| crystal | space group | experiment | functional | remark | formation energy [eV/atom] |
|---|---|---|---|---|---|
| AlCd$_{2}$NO$_{2}$ | Cmc2$_{1}$, #36 | - | DFT (PBEsol) | - | -1.25 |
| PdSn2 | Fm-3m | PdSn2 (I41/acd): formation enthalpy = -150 kJ/mol (at 300 K, by direct drop calorimetry) | HSE06 hybrid DFT | - | -0.45 |
| CsK2F3 | P-3m1 | - | DFT (PBEsol) | - | -2.69 |
| GaSn$_{2}$Ti$_{6}$ | P$\bar{6}$2m, #189 | - | r2SCAN+SOC | - | -0.39 |
| Hf$_{3}$InN | Pmmm, #47 | - | PET-OMAD-S (machine-learned potential) | - | -0.92 |
| AlCu$_{4}$W | Cmmm, #65 | - | MS-PBEl | - | 0.11 |
| AgInSr | C2/m, #12 | - | PET-OMat-S (machine-learned potential) | - | -0.39 |
| Cs$_{3}$HO$_{4}$Te | P$\bar{4}$3m, #215 | - | mBEEF | - | -1.37 |
| F$_{6}$He$_{2}$SrTi | Fm$\bar{3}$m, #225 | - | r2SCAN meta-GGA | - | -3.13 |
| ordered Ba$_{0.75}$Ca$_{0.25}$Te | Cmmm, #65 | - | DFT (PBEsol) | - | -1.73 |
| CuRuTi | I4mm, #107 | - | RPA@r2SCAN | - | -0.23 |
| Ta2Co2Ir3Rh | Fmmm | - | DFT-LDA | doubtful: it includes the strain energy of another functional's geometry | -0.55 |
| AuGaZn | P$\bar{6}$2m, #189 | - | DFT (PBEsol) | - | -0.16 |
| TlLiCu2Br4 | I222 | - | DFT-LDA | doubtful: it includes the strain energy of another functional's geometry | -0.82 |
| SrCaBiBr | R3m | - | PET-MAD-S 1.6+D3(BJ) (machine-learned potential) | - | -1.62 |
| BGa$_{3}$P$_{3}$Sb | P3m1, #156 | - | PET-OMAD-S (machine-learned potential) | - | -0.03 |
| P$_{4}$SnTl$_{2}$Zn | I$\bar{4}$2m, #121 | - | r2SCAN+rVV10 | - | -0.04 |
| IrNi$_{3}$Y$_{2}$ | R$\bar{3}$m, #166 | - | DFT (PBEsol) | - | -0.56 |
| Sc4PbGe3 | Cm | - | DFT-LDA | - | -0.77 |
| Br$_{4}$Li$_{2}$Zn | I$\bar{4}$, #82 | - | LAK | doubtful: it includes the strain energy of another functional's geometry | -1.61 |
| Al$_{2}$AsIn$_{2}$N$_{3}$ | R3m, #160 | - | MS0 | - | -0.47 |
| PtSbSe | Pmn21 | - | rev-vdW-DF2 | doubtful: it includes the strain energy of another functional's geometry | -0.39 |
| AlLuS$_{6}$Y$_{2}$ | R3, #146 | - | r2SCAN+D3(BJ) | - | -2.13 |
| Ni$_{2}$PdPtSi$_{2}$ | P4mm, #99 | - | SCAN | doubtful: it includes the strain energy of another functional's geometry | -0.72 |
| ordered Sc$_{0.4}$In$_{0.4}$Al$_{0.2}$N | R$\bar{3}$m, #166 | - | revTPSS | doubtful: it includes the strain energy of another functional's geometry | -0.90 |
| monoclinic O$_{4}$WZn | - | formation enthalpy = -293 kcal/mol (298 K) | HSE06 hybrid DFT | - | -1.96 |
| ordered Cd$_{0.5}$Zn$_{0.5}$Se$_{0.75}$Te$_{0.25}$ | C2, #5 | - | r2SCAN meta-GGA | - | -0.73 |
| CaIn$_{2}$Mg | Fm$\bar{3}$m, #225 | - | SOGGA11 | - | -0.32 |
| Ga$_{2}$MgSe$_{3}$Te | P1, #1 | - | DFT-LDA | - | -0.68 |
| AgCu$_{4}$Ti | F$\bar{4}$3m, #216 | - | r2SCAN-L | - | -0.02 |
| AlGeRu$_{2}$ | P4/mmm, #123 | - | DFT-LDA | - | -0.46 |
| AsBa$_{3}$Br$_{3}$ | Pm$\bar{3}$m, #221 | - | DFT (PBEsol) | - | -1.96 |